Calculated properties

tetragonal ZnSnSb2 (zinc tin antimonide) in I-42d, at p = 1 GPa by optB88-vdW (remark: without LO-TO splitting) → top optical phonon 216 cm⁻¹
hexagonal ordered Ge0.5Si0.5C in P-6m2, -0.5% [0001] uniaxial strain by PBEsol+D3(BJ)-ATM → static permittivity 22
HfSeTe, nanosheet by r²SCAN → calculated smallest direct gap 1.023 eV
tetragonal NbP (niobium phosphide) in I41md, at p = 2.5 GPa by MACE-MPA-0 (machine-learned potential) → volume 15 Å³ per atom
low cristobalite (silica), +2.4% strain along [100], no Poisson relaxation by GGA-PBE → hole mass (harmonic mean over directions) 1.676 m_e
cubic Sr2GaTaO6 (strontium gallium tantalate) in Fm-3m by GGA-PBE → calculated band gap 4.1 eV
orthorhombic ordered Cd0.25Zn0.75Se in Pmm2, ε_biax = +3.6% in the (100) plane, all other strains zero by GGA-PBE (remark: doubtful) → energy relative to the unstrained cell 22.59 meV/atom
Y2NiMnO6 in P-6m2 by DFT-LDA → largest spin moment on one atom 3.456 μB [experimental value: Y2NiMnO6 (P21/c): ordered moment = 3.12 μB (for Mn, 10 K, neutron powder diffraction)]
cubic Ag2SiF6 (silver hexafluorosilicate) in Fm-3m by PBEsol+D3 → mean electron mass 0.47 electron masses
monoclinic Ni2Cu3 in C2/m, (100) in-plane biaxial strain of +0.75% by GGA-PBEsol → energy relative to the unstrained cell 1.038 meV/atom, mean in-plane stress, positive in tension 2.266 GPa
orthorhombic LuCrGe2 in Cmcm by PET-OMat-S (machine-learned potential) → lowest optical phonon at the zone centre (negative if imaginary) -94.04 cm⁻¹
Cu3Au-type Ag3Au, using the Ag3In cell parameters by GGA-PBEsol → density of states within about 0.2 eV of the Fermi level 0.275 states/eV per atom, shear modulus (Hill average) 25.99 GPa, Young's modulus (Hill average) 71.18 GPa, elastic constant C11 111.2 GPa, elastic constant C12 80.57 GPa, elastic constant C44 37.00 GPa
rhombohedral HfSiO4 (hafnium silicate) in R-3m, (0001) in-plane biaxial strain of -0.75% by r²SCAN → mean electron mass 0.65 electron masses
tetragonal LiCl (lithium chloride) in I4/mmm by rev-vdW-DF2 → energy of formation -1.9 eV per atom [experimental value: LiCl (cubic, Fm-3m): formation enthalpy = -408.8 kJ/mol, or -2.118 eV/atom (298 K)]
NbSe2 (niobium diselenide), nanosheet, using the MoSe2 cell parameters by GGA-PBEsol → density of states within about 0.2 eV of the Fermi level 0.957 states/eV per atom
PbSnAs2, sheet by GGA-PBEsol → mean distance to the nearest neighbour 2.648 Å, height between the outermost atoms 5.164 Å, lattice constant a 4.115 Å, mean distance from the Sn site to its 4 nearest neighbours 2.639 Å
hexagonal yttrium oxide in P-3m1 by GW (G₀W₀@PBE) → calculated band gap 5.8 eV [experimental value: Y2O3 (cubic, Ia-3): band gap = 5.6 eV]
tetragonal ZnGeSi2P4 in I-4 by GGA-PBEsol → energy of formation -0.1 eV per atom
CaGeV2O8 in C2/c by PBE+U → volume 14 Å³ per atom
monoclinic Na4SnO3 in Cc by PBE0@PBE → calculated smallest direct gap 3.548 eV
zinc-blende Si0.5Ge0.5, (001) in-plane biaxial strain of -2.25% by WC → energy relative to the unstrained cell 10.69 meV/atom, mean in-plane stress, positive in tension -3.692 GPa
tetragonal ZnLaYO4 in I4mm by SevenNet-0 (machine-learned potential) → volume 13 Å³ per atom
trigonal Ge2As2Te5 in P-3m1, (0001) in-plane biaxial strain of +2% by HSE06@PBE (remark: doubtful: the step to a band edge, which was taken from another method's bands, may not hold here) → calculated smallest direct gap 0.550 eV
orthorhombic Ga6NP5 in C222 by SevenNet-0 (machine-learned potential) → lowest optical phonon at the zone centre (negative if imaginary) 83.23 cm⁻¹